{"formula": "baddeleyite (ZrO2)", "case": "+4.5% shear deformation between [010] and [100]", "measured": "unstrained ZrO2 (P21/c): band gap 5.5 eV", "xc": "GW (G0W0@r2SCAN)", "computed band gap [eV]": 5.31}
{"formula": "aluminum indium arsenide Al2InAs3", "sg": "Cmc2_1", "case": "uniaxial strain ε = +0.75% along [001]", "xc": "HSE", "computed band gap [eV]": 1.93}
{"formula": "Zr2TiCu3", "sg": "P4/mmm", "xc": "HSE12s", "computed band gap [eV]": 0.00}
{"formula": "C7H10O5", "sg": "P1", "case": "at 4 gigapascals", "xc": "HSE06+D3(BJ)", "computed band gap [eV]": 6.40}
{"formula": "intermetallic Pt2AgIn4", "sg": "R-3m", "xc": "HSE", "computed band gap [eV]": 0.00}
{"formula": "scandium sulfide Sc3S", "sg": "Cmcm", "case": "uniaxial strain ε = -3% along [010]", "xc": "GGA-PBEsol", "computed band gap [eV]": 0.00}
{"formula": "SrMoPO2", "sg": "P4/mmm", "xc": "PBEsol+DMFT", "computed band gap [eV]": 0.00}
{"formula": "intermetallic HfCo8", "sg": "I4/mmm", "xc": "HSE", "computed band gap [eV]": 0.00}
{"formula": "indium gallium aluminum arsenide InGa3Al4As8", "sg": "R3m", "xc": "HSE", "computed band gap [eV]": 1.44}
{"formula": "Al3Ga3N3P2As", "sg": "P1", "xc": "HSE", "computed band gap [eV]": 0.50}
{"formula": "rubidium lithium gold hydride Rb2LiAuH6", "sg": "I4/mmm", "case": "uniaxial strain ε = +1% along [100]", "xc": "RS-DDH", "computed band gap [eV]": 4.45}
{"formula": "ordered Hg0.2Cd0.8Se", "sg": "I-4", "xc": "HSE", "computed band gap [eV]": 1.20}
{"formula": "cubic Ba2BiTaO6", "measured": "Ba2BiTaO6 (R-3): band gap 3.2 eV (film, 40 nm, optical absorption)", "xc": "HSE", "computed band gap [eV]": 3.71}
{"formula": "C2N2S2Se", "sg": "Pnma", "case": "at 0.5 GPa", "xc": "evGW0@PBEsol", "computed band gap [eV]": 4.17}
{"formula": "magnesium sulfide MgS", "sg": "P6_3mc", "xc": "DFT-LDA", "computed band gap [eV]": 3.21}
{"formula": "Ir2Sn2SeS", "sg": "Pc", "case": "+2.4% biaxial strain in the (010) plane, other dimensions held", "xc": "r2SCAN+rVV10+SOC", "computed band gap [eV]": 0.49}
{"formula": "Hf2TiSiO8", "sg": "P2/m", "xc": "HSE", "computed band gap [eV]": 3.73}
{"formula": "intermetallic Zn2Co", "sg": "C2/m", "xc": "DFT-LDA", "computed band gap [eV]": 0.00}
{"formula": "intermetallic Hf3Fe4Ga", "sg": "R-3m", "xc": "HSE", "computed band gap [eV]": 0.00}
{"formula": "NbCo4Al3", "sg": "I4/mmm", "case": "+2% biaxial strain in the (001) plane", "xc": "PBEsol+DMFT", "computed band gap [eV]": 0.00}
{"formula": "NaBa2O6At", "sg": "Fm-3m", "case": "uniaxial strain ε = -1.2% along [001]", "xc": "TASK", "computed band gap [eV]": 2.27}
{"formula": "intermetallic RhSn4", "sg": "P3_121", "case": "at 1 gigapascals", "xc": "HSE", "computed band gap [eV]": 0.00}
{"formula": "intermetallic CoGaAl2", "sg": "Cmcm", "case": "-1% biaxial strain parallel to (010)", "xc": "r²SCAN", "computed band gap [eV]": 0.00}
{"formula": "Pb2Sn6Se7S", "sg": "Cm", "case": "+2% biaxial strain parallel to (010)", "xc": "optPBE-vdW", "computed band gap [eV]": 0.46}
{"formula": "tin lead selenide Sn4PbSe5", "sg": "I4/m", "case": "uniaxial strain ε = +1.2% along [100]", "xc": "HSE", "computed band gap [eV]": 0.00}
{"formula": "intermetallic SrCoZnGa2", "sg": "P4/mmm", "xc": "HSE", "computed band gap [eV]": 0.00}
{"formula": "intermetallic FeCo2Al3", "sg": "I4/mmm", "case": "I4/mmm ordering, 67% unlike pairs", "xc": "HISS", "computed band gap [eV]": 0.00}
{"formula": "gold gallium oxide AuGaO2", "sg": "P6_3/mmc", "xc": "HSE", "remark": "doubtful: differences from other cells or methods may come from unequal k-meshes, smearings or other settings", "computed band gap [eV]": 1.06}
{"formula": "IrAl2", "sg": "Fm-3m", "xc": "HSE12s", "computed band gap [eV]": 0.00}
{"formula": "ordered Ge1.5Si1.5N4", "sg": "R3", "xc": "GW (G0W0@r2SCAN)", "computed band gap [eV]": 5.01}
{"formula": "nickel oxide NiO", "sg": "P3m1", "measured": "NiO (rock-salt, Fm-3m): band gap 4.0 eV (approximate, gap for the d states)", "xc": "GGA-PBEsol", "computed band gap [eV]": 0.00}
{"formula": "CdIn2GeP4", "sg": "I-42m", "xc": "GW (G0W0@HSE06)", "computed band gap [eV]": 1.71}